Compound & Space group & Case & Method & Remark & Result & expt. \\
\hline
orthorhombic Cu$_{5}$Pt & No. 65 & uniaxial strain ∥ [001]: +2%, transverse dimensions constant & DFT (r2SCAN) & - & mean distance to the nearest neighbour 2.551 Å; shortest distance from Pt to its first shell of neighbours 2.609 Å; longest distance from Pt to its first shell of neighbours 2.630 Å & - \\
rhombohedral SnZrH$_{4}$ & No. 166 & - & MACE-MPA-0 (machine-learned potential) & - & shear modulus (Hill average) 45.08 GPa; Young's modulus (Hill average) 116.9 GPa; elastic constant C11 192.0 GPa; elastic constant C12 102.6 GPa; elastic constant C13 38.23 GPa; elastic constant C33 146.9 GPa & - \\
ZnCdCu2F8 & I422 & - & DFT-PBE & - & volume 12 Å³ per atom & - \\
trigonal Zn$_{2}$CaP$_{2}$ & No. 164 & (11$\bar{2}$0) in-plane biaxial strain of -0.75% & PBE+D3 & - & hole mass (harmonic mean over directions) 0.228 m_e; energy relative to the unstrained cell 0.962 meV/atom; mean in-plane stress, positive in tension -1.159 GPa & - \\
rhombohedral SnSi$_{3}$ & No. 160 & (0001) in-plane biaxial strain of +1.5% & revTPSS & - & theoretical band gap 0.2 eV & - \\
trigonal Cr$_{5}$Te$_{8}$ & No. 164 & - & DFT (LDA) & - & magnetic moment 1.1 μB per atom & CrTe1.6 (alloy, C2/m): saturation moment per atom = 0.9231 μB (saturation magnetization) \\
MnFeNi2 & Pmmm & - & DFT-PBEsol & - & magnetic moment 1.9 μB per atom & - \\
TiSn3Se8 & R-3m & - & DFT (r2SCAN) & - & volume 26 Å³ per atom & - \\
trigonal Cd$_{8}$Se$_{5}$Te$_{3}$ & No. 156 & (0001) in-plane biaxial strain of -3% & Stillinger-Weber (force field) & - & volume 29 Å³ per atom & - \\
cubic HfGe & No. 216 & - & DFT (r2SCAN) & - & density 7.502 g/cm³; mean distance to the nearest neighbour 2.623 Å; lattice constant a 6.058 Å; mean distance from the Hf site to its 4 nearest neighbours 2.623 Å & - \\
Mg3Hg3S4Se2 & Cm & - & DFT-PBEsol & doubtful & electron effective mass 0.19 electron masses & - \\
monoclinic Nb$_{2}$Zr$_{3}$O$_{10}$ & No. 12 & -2.4% axial strain in the [100] direction & DFT-PBEsol & - & lattice constant a 11.50 Å; lattice constant b 3.596 Å; lattice constant c 8.703 Å; density 6.541 g/cm³; mean distance to the nearest neighbour 2.137 Å; shortest distance from O to its first shell of neighbours 2.115 Å & - \\
LiNbO3-type manganese titanate & - & -2.25% biaxial strain in (0001), no Poisson relaxation & DFT (r2SCAN) & - & largest spin moment on one atom 4.268 μB & unstrained MnTiO3 (R3c): ordered moment = 3.9 μB (for Mn, at 2 K, by neutron diffraction) \\
Hf2ZrNbS8 & P-3m1 & - & PBE+D3(BJ) & - & density of states within about 0.4 eV of the Fermi level 0.218 states/eV per atom & - \\
tetragonal GaFe$_{2}$Mn & No. 139 & (001) in-plane biaxial strain of +2.25% & DFT (r2SCAN) & - & density of states within about 0.4 eV of the Fermi level 0.841 states/eV per atom; spin polarisation near the Fermi level -34.52 %; largest spin moment on one atom 3.533 μB & - \\
monoclinic Zn$_{5}$Pd$_{5}$Zr$_{2}$ & No. 8 & (001) in-plane biaxial strain of +0.8% & DFT-PBE & - & lattice constant a 9.178 Å; lattice constant b 5.264 Å; lattice constant c 8.610 Å; density 8.700 g/cm³; mean distance to the nearest neighbour 2.606 Å; shortest distance from Pd to its first shell of neighbours 2.477 Å & - \\
WN & P63/mmc & - & DFT (r2SCAN) & - & density of states at the Fermi level 0.287 states/eV per atom & - \\
trigonal Nb$_{5}$Ta$_{3}$C$_{8}$ & No. 156 & - & DFT (r2SCAN) & - & density of states within about 0.4 eV of the Fermi level 0.714 states/eV per atom & - \\
trigonal TiZrHfTe$_{6}$ & No. 156 & (0001) in-plane biaxial strain of -1.5% & optB88-vdW & - & volume 30 Å³ per atom & - \\
zincblende SiGe & - & - & revPBE+SOC & - & volume 22 Å³ per atom & - \\
trigonal HfWZrC$_{3}$ & No. 156 & - & revPBE & - & density of states within about 0.2 eV of the Fermi level 0.250 states/eV per atom & - \\
GeSi3 & P-4m2 & +3.6% biaxial strain in the (100) plane & DFT (r2SCAN) & - & lowest optical phonon at the zone centre (negative if imaginary) 141.4 cm⁻¹ & - \\
tetragonal VCdTlF$_{6}$ & No. 102 & - & PBE+U & - & formation energy -2.7 eV per atom & - \\
orthorhombic CHf$_{2}$O$_{6}$ & No. 21 & - & DFT-PBE & - & theoretical band gap 4.4 eV & - \\